Computed values

Formula & Symmetry & System & experiment & Functional & Remark & Result \\
\hline
rock-salt tin monoarsenide (001) & - & 14.3 Å thick & - & RPBE+D3 & doubtful: it includes the strain energy of another functional's geometry & surface energy 0.56 J/m2 \\
TiZrHfN$_3$ & P3m1 & N-site O (ON) (next to 3 Hf and 3 Ti), on 1 of 12 sublattice sites & - & DFT (PBEsol) & - & substitution energy -1.31 eV \\
GeSi$_2$N$_4$ (010) & P2$_1$/m & 5.9 Å thick & - & DFT (PBEsol) & - & mean distance to the nearest neighbour 1.692 Å; distance between the film's outermost nuclei 4.954 Å; shortest distance between two atoms 1.614 Å \\
MoVS4 & P-3m1 & Br substituting for S (site 4 of 4), 12.5% Br & - & DFT (PBE) & - & density of states within about 0.4 eV of the Fermi level 0.450 states/eV per atom; spin polarisation near the Fermi level -12.23 %; net spin moment of the cell 1.368 μB; largest spin moment on one atom 0.706 μB \\
stannic sulfide (SnS$_2$) & Fd$\bar{3}$m & neutral Sn-site vacancy (VSn), calculated in a cell of 48 atoms & - & PBE+D3 & - & net spin moment of the cell 2 μB; largest spin moment on one atom 0.376 μB \\
AlNbO4 & Pbcn & - & - & r2SCAN+rVV10 & without LO-TO splitting & highest zone-center phonon frequency 864 cm-1 \\
Mn$_2$P$_2$As$_3$Cl$_3$ & P31m & sheet, 2-layer & - & rev-vdW-DF2 & - & mean distance to the nearest neighbour 2.409 Å; height between the outermost atoms 9.503 Å; mean spacing of the layers 5.430 Å \\
Pb$_5$S$_3$Te$_2$ & R$\bar{3}$m & - & - & DFT (PBEsol) & - & volume 28.5 Å³/atom \\
SnSi$_2$Ge$_3$ & P1 & - & - & DFT (PBEsol) & - & lattice constant a 4.040 Å; lattice constant b 8.105 Å; lattice constant c 9.075 Å \\
SrCd2As2 & P-3m1 & (10-11) surface, 3.4 Å film & - & DFT (PBEsol) & - & mean distance to the nearest neighbour 2.739 Å; distance between the film's outermost nuclei 1.395 Å; shortest distance between two atoms 2.646 Å \\
2H-tungsten(IV) selenide & - & Se-site Cl (ClSe), on 1 of 16 sublattice sites & - & MS2 & doubtful: the cell may not be fully relaxed & net spin moment of the cell 0.023 μB; largest spin moment on one atom 0.005 μB \\
Zn$_3$CdMg$_2$O$_6$ & Pmmm & - & - & DFT (PBEsol) & - & mean distance from Cd to its 6 nearest neighbours 2.265 Å \\
SnHf$_2$SiO$_8$ & I$\bar{4}$m2 & - & - & SevenNet-l3i5 (machine-learned potential) & - & volume 12.2 Å³/atom \\
GeO2 & - & (101) film, about 7 Å thick & - & DFT (PBE) & - & theoretical band gap 2.31 eV \\
MnZnSe2 & P3m1 & (11-20) surface, 4.0 Å film & - & DFT-LDA & doubtful: it includes the strain energy of another functional's geometry & surface energy 0.47 J/m2 \\
MgCdSSe (11$\bar{2}$0) & R3m & 4.2 Å thick & - & DFT (PBE) & - & surface energy 0.33 J/m2 \\
paradamite (HZn$_2$AsO$_5$) & - & - & volume 11.64 Å³/atom (diffraction) & MACE-MPA-0 (machine-learned potential) & - & volume 12.3 Å³/atom \\
SrBaSi$_4$ & P2/m & Ba-site La (LaBa), on 1 of 4 sublattice sites & - & revPBE & - & density of states within about 0.4 eV of the Fermi level 0.330 states/eV per atom \\
RbCsI$_2$ & R$\bar{3}$m & - & - & DFT (PBE) & - & elastic constant C13 7.10 GPa; elastic constant C33 12.59 GPa; elastic constant C44 6.80 GPa \\
NiPtFe (11$\bar{2}$0) & P3m1 & 4.0 Å thick & - & DFT (PBEsol) & - & surface energy 2.37 J/m2 \\
Co$_4$Mo$_3$VSi$_4$ & P$\bar{4}$3m & - & - & AM05 & - & net magnetic moment 0.11 μB/atom \\
ZnHgSeTe & R3m & - & - & DFT (r2SCAN) & - & volume 29.0 Å³/atom \\
aluminum orthotantalate (AlTaO$_4$) & C2/m & (110) slab, 7.2 Å thick & - & DFT-LDA & - & ionization energy 7.50 eV \\
MoWNb$_2$S$_8$ & Pmm2 & - & - & DFT (r2SCAN) & - & density of states within about 0.4 eV of the Fermi level 0.401 states/eV per atom \\